{"formula": "AlAs (aluminum arsenide)", "sg": "P42/mnm, #136", "xc": "sX-LDA", "theoretical E_g^dir [eV]": 1.940, "expt.": "AlAs (F-43m): smallest direct gap 3.13 eV (Gamma-Gamma)"}
{"formula": "AgHg2GaTe4", "sg": "I-42m", "case": "+2.4% biaxial strain in the (001) plane, other dimensions held", "xc": "HSEsol", "theoretical E_g^dir [eV]": 0.415, "E_strain [meV/atom]": 11.02, "mean in-plane stress σ_∥ (positive = tensile) [GPa]": 2.201}
{"formula": "BSi2As", "sg": "I-42d, #122", "case": "ε_biax = +1.5% in the (001) plane, all other strains zero", "xc": "evGW0@r2SCAN", "theoretical E_g^dir [eV]": 0.683}
{"formula": "ordered In0.6Al0.4As0.2Sb0.8", "sg": "R3m, #160", "case": "pressure: 1.5 GPa", "xc": "r2SCAN", "remark": "doubtful: the gap is so narrow that the bands may be crossed or inverted", "theoretical E_g^dir [eV]": 0.056}
{"formula": "NaCsSe", "sg": "P-6m2, #187", "case": "lattice fixed to that of CsNaS", "xc": "DD-PBE0", "theoretical E_g^dir [eV]": 3.393}
{"formula": "ordered LiTa0.5Nb0.5O3", "sg": "Amm2, #38", "case": "(001) plane strained biaxially by -0.5%", "xc": "HSE06", "theoretical E_g^dir [eV]": 5.071}
{"formula": "InNaS2", "sg": "P3m1, #156", "xc": "MGGAC", "theoretical E_g^dir [eV]": 3.160}
{"formula": "ordered CdS0.2Se0.2Te0.6", "sg": "R3m, #160", "case": "ε_[0001] = -0.8%, uniaxial", "xc": "DD-r2SCANH", "theoretical E_g^dir [eV]": 1.338}
{"formula": "HfO2 (hafnium oxide)", "sg": "Pca21, #29", "case": "(100) plane strained biaxially by +1%", "xc": "DD-RSH-CAM", "theoretical E_g^dir [eV]": 7.358, "expt.": "unstrained HfO2 (monoclinic, P21/c): smallest direct gap 5.61 eV (powder, 300 K, diffuse reflectance)"}
{"formula": "FeSi-type ruthenium monosilicide", "case": "ε_[110] = +1%, uniaxial", "xc": "TPSSh", "theoretical E_g^dir [eV]": 0.740, "expt.": "unstrained RuSi (P213): band gap 0.26 eV (electrical transport)"}
{"formula": "PbSrSSe", "sg": "P4/mmm, #123", "xc": "HSE06", "theoretical E_g^dir [eV]": 1.418}
{"formula": "Mg2C3 (magnesium sesquicarbide)", "sg": "C2/m, #12", "case": "ε_[001] = +1.2%, uniaxial", "xc": "PBEsol", "theoretical E_g^dir [eV]": 2.237}